Sn$_{3}$Mg$_{6}$Ba$_{2}$ (No. 189) | r2SCAN | D(E) averaged from about 0.4 eV below to about 0.4 eV above E$_{F}$ 0.337 states/eV per atom
MnFe6Ge (P-6m2) | r2SCAN | D(E) averaged from about 0.4 eV below to about 0.4 eV above E$_{F}$ 0.647 states/eV per atom | spin polarization around the Fermi energy -48.48 % | largest on-site spin moment 3.830 μB
sudovikovite (PtSe$_{2}$), platinum-site iridium, site fraction 1/18 | r2SCAN+SOC | D(E) averaged from about 0.4 eV below to about 0.4 eV above E$_{F}$ 0.159 states/eV per atom
Mo7Ag (C2/m) | r2SCAN | D(E) averaged from about 0.4 eV below to about 0.4 eV above E$_{F}$ 0.668 states/eV per atom
ScSe (No. 187), selenium-site iodine, site fraction 1/18 | HSEsol | D(E) averaged from about 0.4 eV below to about 0.4 eV above E$_{F}$ 0.838 states/eV per atom
BaSi$_{6}$ (No. 63), neutral silicon vacancy defect (site 2 of 3), supercell of 28 atoms | PBEsol (remark: doubtful: it relaxed to a cell whose proportions differ from the given one's by over 8%) | D(E) averaged from about 0.4 eV below to about 0.4 eV above E$_{F}$ 0.262 states/eV per atom
NiRhRuTa (No. 47), ruthenium-site silver, site fraction 1/8 | PBEsol | D(E) averaged from about 0.4 eV below to about 0.4 eV above E$_{F}$ 0.758 states/eV per atom
Au$_{23}$CuSi$_{4}$ (No. 139) | HSE06 | D(E) averaged from about 0.4 eV below to about 0.4 eV above E$_{F}$ 0.269 states/eV per atom
SnGaCo (No. 216) | HISS | D(E) averaged from about 0.4 eV below to about 0.4 eV above E$_{F}$ 0.435 states/eV per atom
TaZr$_{2}$HfN$_{4}$ (No. 156) | r2SCAN+SOC | D(E) averaged from about 0.4 eV below to about 0.4 eV above E$_{F}$ 0.324 states/eV per atom
ScZrS (P4/nmm) | r2SCAN+SOC | D(E) averaged from about 0.4 eV below to about 0.4 eV above E$_{F}$ 0.781 states/eV per atom
MnTi$_{4}$Zr (No. 12), zirconium-site tantalum, Ta doping level: 25% | PBEsol | D(E) averaged from about 0.4 eV below to about 0.4 eV above E$_{F}$ 1.047 states/eV per atom
Pt$_{3}$Nb$_{2}$S$_{8}$Se$_{2}$ (No. 164) | r2SCAN+SOC | D(E) averaged from about 0.4 eV below to about 0.4 eV above E$_{F}$ 0.299 states/eV per atom
VHf$_{2}$S$_{3}$Se$_{3}$ (No. 1), neutral selenium vacancy defect (site 2 of 3), supercell of 36 atoms | HSE06+D3(BJ) | D(E) averaged from about 0.4 eV below to about 0.4 eV above E$_{F}$ 0.015 states/eV per atom | net spin magnetic moment per cell 6 μB | largest on-site spin moment 1.864 μB
Ga$_{2}$Cu$_{7}$Ca$_{3}$ (No. 12) | SCAN+rVV10 | D(E) averaged from about 0.4 eV below to about 0.4 eV above E$_{F}$ 0.442 states/eV per atom
PtSn$_{2}$NbTe$_{2}$Se$_{6}$ (No. 2) | SCAN | D(E) averaged from about 0.4 eV below to about 0.4 eV above E$_{F}$ 0.363 states/eV per atom
AlB$_{2}$ (No. 191), aluminum-site silver, site fraction 1/24 | r2SCAN+rVV10 | D(E) averaged from about 0.4 eV below to about 0.4 eV above E$_{F}$ 0.121 states/eV per atom
CaSn2Bi2 (Cmcm), neutral Bi interstitial, 30-atom cell | MS-B86bl | D(E) averaged from about 0.4 eV below to about 0.4 eV above E$_{F}$ 0.489 states/eV per atom
hexagonal TaSi$_{2}$ | r2SCAN | D(E) averaged from about 0.4 eV below to about 0.4 eV above E$_{F}$ 0.277 states/eV per atom | G$_{VRH}$ 154.5 GPa | Hill Young's modulus E$_{H}$ 367.3 GPa | single-crystal elastic constant C11 379.8 GPa | single-crystal elastic constant C12 81.73 GPa | single-crystal elastic constant C13 91.37 GPa [experimental value: shear modulus 151 GPa (295 K, resonant ultrasound spectroscopy), Young's modulus 357 GPa, C11 375.3 GPa (resonant ultrasound spectroscopy), C12 78.4 GPa (resonant ultrasound spectroscopy), C13 90.1 GPa (resonant ultrasound spectroscopy)]
In$_{2}$Bi$_{2}$Sb$_{2}$Te$_{9}$ (No. 8) | PBEsol+D3 | D(E) averaged from about 0.4 eV below to about 0.4 eV above E$_{F}$ 0.209 states/eV per atom
Ga$_{2}$CuSc$_{2}$ (No. 127), neutral scandium vacancy defect, supercell of 30 atoms | BEEF-vdW | D(E) averaged from about 0.4 eV below to about 0.4 eV above E$_{F}$ 0.738 states/eV per atom
Mo$_{2}$Ta$_{4}$Zr$_{2}$Si$_{3}$Ge (No. 5) | PBEsol | D(E) averaged from about 0.4 eV below to about 0.4 eV above E$_{F}$ 0.690 states/eV per atom | ΔE$_{mix}$ vs. Fmm2 ZrTa$_{2}$MoSi$_{2}$ and Fmm2 ZrTa$_{2}$MoGe$_{2}$ 0.688 meV per atom
AlPt$_{3}$Sc$_{2}$ (No. 166), scandium-site hafnium, Hf doping level: 25% | r2SCAN+D3(BJ) | D(E) averaged from about 0.4 eV below to about 0.4 eV above E$_{F}$ 0.516 states/eV per atom
TlOsOCl$_{4}$, oxygen-site arsenic in a sheet, site fraction 1/4 | PBEsol | D(E) averaged from about 0.4 eV below to about 0.4 eV above E$_{F}$ 0.477 states/eV per atom